| crystal | symmetry | lab value | theory | volume [Å³ per atom] |
|---|---|---|---|---|
| LiCaSn | P-6m2 | - | DFT (r2SCAN) | 25 |
| La12Co5Pd | C2/m | - | r2SCAN+rVV10 | 30 |
| trigonal Hf₂ZrTaFe₈ | P3m1 | - | DFT (r2SCAN) | 14 |
| tetragonal CaNiCoF₆ | P4₂nm | - | r2SCAN+U | 13 |
| tetragonal Cu₃BSe₄ | I4̄2m | - | DFT (r2SCAN) | 19 |
| Cs5RbAu6 | Immm | - | DFT (r2SCAN) | 38 |
| Rh5GeB2 | Immm | - | DFT (r2SCAN) | 12 |
| triclinic CaLaFeSbO₆ | P1 | - | r2SCAN+U | 13 |
| orthorhombic BaAg₄Ga₂ | Cmmm | - | DFT (r2SCAN) | 22 |
| monoclinic Ba₂CaCuGa₂F₁₄ | C2/c | - | DFT (r2SCAN) | 13 |
| monoclinic BaTeSe₃ | P2₁/c | - | r2SCAN+rVV10 | 30 |
| tetragonal ErFe₂Si₂ | I4/mmm | - | DFT (r2SCAN) | 15 |
| triclinic C₁₅H₁₂Br₂O₃ | P1̄ | - | r2SCAN+rVV10 | 11 |
| monoclinic Rb₂KNiBr₆ | P2₁/c | - | r2SCAN+U+rVV10 | 33 |
| K2LiSbBr6 | R-3 | - | r2SCAN+rVV10 | 31 |
| orthorhombic Sr₃Zn₄Ge₄ | Immm | - | DFT (r2SCAN) | 22 |
| monoclinic Rb₂Mg₂O₃ | P2₁/c | - | DFT (r2SCAN) | 16 |
| triclinic NaBrCl₃ | P1 | - | r2SCAN+rVV10 | 27 |
| rhombohedral SrMg₂Al₉ | R3̄m | - | DFT (r2SCAN) | 20 |
| C32H26CuN8O10 | P-1 | - | r2SCAN+rVV10 | 10 |
| robinsonite (Pb₄Sb₆S₁₃) | - | Pb4Sb6S13 (P1): volume = 25.01 Å³/atom (diffraction) | r2SCAN+rVV10 | 25 |
| Ca10Pt7Ge3 | P63/mcm | volume = 23.32 Å³/atom (293 K, diffraction) | DFT (r2SCAN) | 23 |
| monoclinic AcP₅ | P2₁/m | - | DFT (r2SCAN) | 24 |
| V12RhAl3 | Pmmm | - | DFT (r2SCAN) | 14 |